Simulation summary

RPBE predicts that kyawthuite (BiSbO4) (space group C2/c) has a lattice constant a of 12.299 Å, a lattice constant b of 5.012 Å, a lattice constant c of 5.752 Å and a cell angle β of 101.81 degrees. When it is measured, b = 4.889 Å (powder XRD, on the paper's own axes).
HSEsol gives rock-salt EuS a lattice constant a of 5.892 Å. Measurements on EuS (Fm-3m) find a = 5.968 Å.
BEEF-vdW gives rock-salt BaSe (space group Fm-3m, No. 225) a lattice constant a of 6.702 Å. Experimentally, BaSe (Fm-3m) has a = 6.633 Å (cubic).
DFT-LDA predicts that KAg2PS4 (space group I-42m) has a lattice constant a of 6.423 Å and a lattice constant c of 8.125 Å. Measurements on it find a = 6.647, c = 8.169 Å (diffraction).
r2SCAN meta-GGA predicts that gamma-InSe (space group R3m, No. 160) has a lattice constant a of 4.044 Å and a lattice constant c of 26.068 Å. In the lab, it shows a = 4.005, c = 24.96 Å (rhombohedral, X-ray diffraction).
DFT-LDA gives BeI2 (space group I41/acd) a lattice constant a of 11.795 Å and a lattice constant c of 21.130 Å. As measured, BeI2 (I41/acd) has a = 12.19, c = 21.325 Å (diffraction).
r²SCAN0 predicts that lacunar spinel GaNb₄S₈ has a lattice constant a of 10.034 Å. When it is measured, a = 9.987 Å (50 K, diffraction).
rev-vdW-DF2 gives strontianite (SrCO₃) a lattice constant a of 5.979 Å, a lattice constant b of 5.127 Å and a lattice constant c of 8.423 Å. In the lab, it shows a = 5.997, b = 5.09, c = 8.358 Å (diffraction, on the paper's own axes).